monoclinic Cu$_2$ZnSnO$_4$ (space group C2/m, monoclinic)
functional: DD-RSH-CAM
computed widest gap near the Fermi level: 2.674 eV
computed gap between filled and empty levels: 2.674 eV

rhombohedral CuInHf$_2$O$_6$ (space group R3, rhombohedral), neutral In-on-Hf antisite (site 1 of 2), supercell size: 40 atoms
functional: r²SCAN+D3(BJ)
computed widest gap near the Fermi level: 1.457 eV
computed gap between filled and empty levels: 0.000 eV

tetragonal Ga$_2$SSe$_2$ (space group I4$_1$md, tetragonal)
functional: DFT-PBEsol
computed widest gap near the Fermi level: 1.772 eV
computed gap between filled and empty levels: 1.772 eV

tetragonal Zn$_2$TiO$_4$ (space group P4$_3$22, tetragonal), B substitutional on Zn (4-fold site), substituted fraction x = 1/8
functional: DFT-HSE06
computed widest gap near the Fermi level: 2.925 eV
computed gap between filled and empty levels: 0.000 eV
net spin moment of the cell: 1 μB
largest spin moment on one atom: 0.295 μB
measured: undoped Zn2TiO4 (cubic inverse spinel, Fd-3m): optical gap 3.44 eV (direct Tauc plot, phase assigned within multiphase powder, diffuse reflectance Tauc plot)

VP2O7 (space group P21), Nb substituting for V, 1 in 4
functional: HSEsol
remark: doubtful
computed widest gap near the Fermi level: 1.512 eV

Mo₂SSeTe₂ (space group Pm, monoclinic), neutral point defect V_Te (site 1 of 2), 36 atoms/cell
functional: DFT-HSE06
computed widest gap near the Fermi level: 0.888 eV
computed gap between filled and empty levels: 0.888 eV

monoclinic HfS$_3$ (space group P2$_1$/m, monoclinic)
functional: DFT (LDA)
computed widest gap near the Fermi level: 0.785 eV
computed gap between filled and empty levels: 0.785 eV
measured: optical gap 2.8 eV (ZrSe3 type, optical absorption)

trigonal In$_7$GaSe$_6$S$_2$ (space group P3m1, trigonal)
functional: HSE06+D3(BJ)
computed widest gap near the Fermi level: 1.240 eV
computed gap between filled and empty levels: 1.240 eV

KVCl6 (space group F-43m), Mo substituting for V, 1 in 4
functional: DFT-HSE06
remark: doubtful
computed widest gap near the Fermi level: 0.978 eV
computed gap between filled and empty levels: 0.978 eV

delafossite CuInO2 (space group R-3m), Au substituting for Cu, 1 in 7
functional: sX-LDA
computed widest gap near the Fermi level: 1.595 eV
computed gap between filled and empty levels: 1.595 eV

orthorhombic Ga$_3$AlNAs$_3$ (space group Pmm2, orthorhombic), neutral Ga-on-Al antisite, supercell size: 32 atoms
functional: HISS
computed widest gap near the Fermi level: 0.953 eV
computed gap between filled and empty levels: 0.953 eV

rhombohedral MgCdZn$_5$O$_7$ (space group R3m, rhombohedral)
functional: DFT (LDA)
computed widest gap near the Fermi level: 0.402 eV
computed gap between filled and empty levels: 0.402 eV

triclinic InGa$_6$P$_7$ (space group P1, triclinic), Ge substitutional on Ga (site 2 of 3), substituted fraction x = 1/12
functional: TASK
computed widest gap near the Fermi level: 1.875 eV
computed gap between filled and empty levels: 0.000 eV

Li2ClBr (space group P-4m2), neutral Br vacancy, 32-atom cell
functional: DFT-r2SCAN
computed widest gap near the Fermi level: 3.678 eV
computed gap between filled and empty levels: 1.088 eV

monoclinic GdNbO$_4$ (space group C2/c, monoclinic), Ti substitutional on Gd, substituted fraction x = 1/4
functional: DFT-HSE06
remark: doubtful
computed widest gap near the Fermi level: 2.528 eV
measured: undoped GdNbO4 (monoclinic fergusonite, C2/c): band gap 4.93 eV (powder, UV-vis diffuse reflectance)

monoclinic SrPb$_2$Ti$_3$O$_9$ (space group Pm, monoclinic), neutral Pb vacancy defect (site 1 of 2), supercell size: 30 atoms
functional: DFT-r2SCAN
computed widest gap near the Fermi level: 1.131 eV
computed gap between filled and empty levels: 1.131 eV